BEEF-vdW gives trigonal Ru4IrCo (space group P3m1) (-0.8% uniaxial strain along [11-20]) a density of electronic states g(E) within roughly 0.2 eV on either side of the Fermi level of 0.984 states/eV per atom, a spin polarization near the Fermi level of -1.86 %, a largest on-site spin moment of 1.489 Bohr magnetons, a strain energy of 1.325 meV atom⁻¹ and a longitudinal stress in uniaxial tension (+) or compression (−) of -3.736 GPa. r2SCAN+rVV10 predicts that rhombohedral CuCN (space group R3m) has a computed bandgap of 2.32 eV. r2SCAN gives orthorhombic Ba3Ge4 (space group Immm) a density of electronic states g(E) within roughly 0.2 eV on either side of the Fermi level of 0.489 states/eV per atom. optB86b-vdW gives orthorhombic Nb2O5 (space group Pnma) (remark: doubtful: it includes the strain energy of another functional's geometry) a ΔEf of -2.79 eV per atom. Measurements on Nb2O5 (high-temperature form, P2/m) find a formation enthalpy of -454 kcal/mol (298 K). MACE-MPA-0 (machine-learned potential) gives trigonal CdHgZnS3 (space group P3m1) a bulk modulus of 53 GPa. HSE06 gives orthorhombic Nb11W (space group Immm) (+1.5% uniaxial strain along [010], other dimensions held) a computed bandgap of 0.00 eV. SevenNet-0 (machine-learned potential) gives orthorhombic BaSrHfS4 (space group Cmmm) a V/N of 27.1 Å^3/atom. LAK gives InCuGa2O4 (space group P-6m2) (remark: doubtful: it includes the strain energy of another functional's geometry) a ΔEf of -1.69 eV per atom. r2SCAN gives L12 Ni3Si (-2% biaxial strain in the (110) plane) a crystallographic density Dx of 8.351 g/cm³, an average nearest-neighbor distance of 2.401 angstrom, a smallest first-neighbour distance of silicon of 2.401 angstrom, a distance from Si to its farthest first-shell neighbor of 2.490 angstrom and a strain perpendicular to the (110) plane of 1.652 %. In experiments on unstrained Ni3Si (cubic, Pm-3m), the density is 7.87 g/cm³ (calculated from X-ray lattice constants). PBEsol predicts that cubic NiAl (space group P2_13) has a V/N of 12.0 Å^3/atom. In the lab, NiAl (Pm-3m) shows a volume of 11.96 Å³/atom (diffraction). SCAN predicts that orthorhombic CdSnSeTe (space group Amm2) has a density of electronic states g(E) within roughly 0.2 eV on either side of the Fermi level of 0.318 states/eV per atom and a Fermi-surface average of vF of 6.908 10⁵ m/s. LDA gives hexagonal BaPt3Cu2 (space group P6/mmm) a V/N of 17.2 Å^3/atom. MACE-MPA-0 (machine-learned potential) gives monoclinic Ba5YC6 (space group C2/m) (remark: without LO-TO splitting) an ω_max(Γ) of 299 cm⁻¹. WC gives Mg2Y3Al (space group P-3m1) (remark: without LO-TO splitting) an ω_max(Γ) of 245 cm⁻¹. M06-SX gives LiScTe2 (space group Imm2) a computed bandgap of 1.37 eV. PBEsol+DMFT gives CrSn2TaO8 (space group Immm) a largest long-lived d-shell local moment in the paramagnetic state of 2.942 Bohr magnetons and an instantaneous d-shell moment (maximum over sites) of 3.076 Bohr magnetons. LDA predicts that rhombohedral In7P2AsSb4 (space group R3m) has a computed bandgap of 0.00 eV. r2SCAN+D3(BJ) predicts that triclinic C20H20F6O4PS12 (space group P-1) (remark: without LO-TO splitting) has an ω_max(Γ) of 3167 cm⁻¹. r2SCAN predicts that triclinic V3Mn2ReCo3Pt3 (space group P-1) (-0.75% biaxial strain in the (100) plane) (remark: doubtful) has a density of electronic states g(E) within roughly 0.4 eV on either side of the Fermi level of 0.703 states/eV per atom, a spin polarization near the Fermi level of -36.93 %, a largest on-site spin moment of 3.525 Bohr magnetons, a strain energy of 1.776 meV atom⁻¹ and an average in-plane stress (tensile positive) of -2.942 GPa. SevenNet-l3i5 (machine-learned potential) predicts that ZnHgS2 (space group P3m1) (at 2 GPa) has a V/N of 22.8 Å^3/atom. LDA+U predicts that trigonal Cd5ZnSSe5 (space group P3m1) has a hole conductivity effective mass (directional harmonic mean) of 0.143 mₑ. LDA gives perovskite YScO3 a computed bandgap of 4.39 eV. As measured, YScO3 (phase not stated) has a band gap of 5.8 eV (film, co-sputtered on Ge). PET-OMat-S (machine-learned potential) gives trigonal V4MoSi3C8 (space group P3m1) a ΔEf of 0.12 eV per atom. HSE06 predicts that tetragonal MnPd8 (space group I4/mmm) (-1.5% biaxial strain in the (110) plane, other dimensions held) has a computed bandgap of 0.00 eV.